According to r2SCAN, Nb₆FeAl (space group Pm3̄) has an ωp,mid/ωp,max (principal values) of 1, an integrated solar absorptance A_sol of an optically flat surface of 32 %, a daylight transmittance at a film thickness of 10 nm of 16 %, a plasmonic quality factor −ε1/ε2 at 633 nm of 0.36, a spectral reflectance at 633 nm of 67 % and a difference in %R between polarizations (λ = 633 nm) of 0 points.
According to HSE06, NaTbO2 (space group I41/amd) (remark: 4f levels left out) has a theoretical direct band gap of 5.64 eV and a theoretical band gap with SOC of 5.57 eV.
According to r2SCAN+rVV10, 3R-NbS2 (space group R3m) has a density of 4.40 g/cm³ and an energy above the convex hull of competing phases of 0 meV atom⁻¹. In experiments on it, the density is 4.4 g/cm³ (rhombohedral, 298 K).
According to HSE06, Nd2Sn2O7 (space group Fd-3m) has a lattice contribution to the thermal conductivity at room temperature, maximum over all directions (Boltzmann transport, HSE06) of 4.47 W/(m·K).
At the G0W0 with spin-orbit coupling level, n = 3 Ruddlesden–Popper Sr₄Ti₃O₁₀ shows a theoretical E_gap of 3.71 eV. In the lab, Sr4Ti3O10 (I4/mmm) shows a band gap of 3.39 eV (film, 49.3 nm, in the basal plane, ellipsometry and reflectivity).
According to r2SCAN, Ba₂PbBiO₆ (space group C2/m) has a degree of current spin polarization (negative when minority-spin dominated) of 0.00 %, an ωp,min over all directions of 3.34 eV, a largest plasma energy ħω_p along any direction of 3.53 eV, a ρ0λ of 38.3 10⁻¹⁶ Ω m², a best-axis resistivity scaling figure of merit ρ0 × λ of 35.8 10⁻¹⁶ Ω m² and a resistivity–mean free path product along the least favorable axis of 40.3 10⁻¹⁶ Ω m².
According to r2SCAN, with independent particles, Pr₂Ga₂Ge (space group Cmcm) has a k (film, λ = 365 nm) of 2.57 and a thin-film refractive index (n) at λ = 365 nm of 2.83.
At the Boltzmann equation in r2SCAN+U level, Ni5O8 (space group R-3m) (temperature: 300) shows a mean fractional linewidth ⟨Γ/ω⟩ at room temperature from the r2SCAN+U phonon Boltzmann equation of 0.66 % and a proportion of κ_lat due to intermode phonon tunnelling at room temperature (Boltzmann transport, r²SCAN+U) of 1.08 %.